Computed values

| Crystal | Symmetry | Method | Remark | Result | measured |
|---|---|---|---|---|---|
| TaAg4W3 | Im-3m | EAM (force field) | doubtful: the cell and its end members may not have kept one structure | ΔH_mix relative to Ta5W3 (Im-3m) and Ag5W3 (Im-3m) 198.3 meV per atom | - |
| ordered In0.5Al0.5N | Pmn21, No. 31 | PW91 | - | theoretical energy band gap 0.97 eV | In0.5Al0.5N (alloy, wurtzite, P63mc): optical gap = 2.56 eV (film, sputtered on sapphire, degenerate n-type 10^20-10^21 cm-3, Burstein-Moss shifted) |
| zirconium disulfide | P21/c, No. 14 | DFT (PBEsol) | - | mean atomic volume 19.9 A^3/atom | - |
| Al2Si2Sr | P-3m1, No. 164 | DFT (PBE) | - | unit-cell edge length a 4.209 Å; unit cell dimension c 7.446 Å; calculated density 2.875 g/cm3; average nearest-neighbor distance 2.667 Å; minimum nearest-neighbour distance 2.538 Å | a = 4.183, c = 7.41 Å (single crystal, 90 K, single-crystal diffraction) |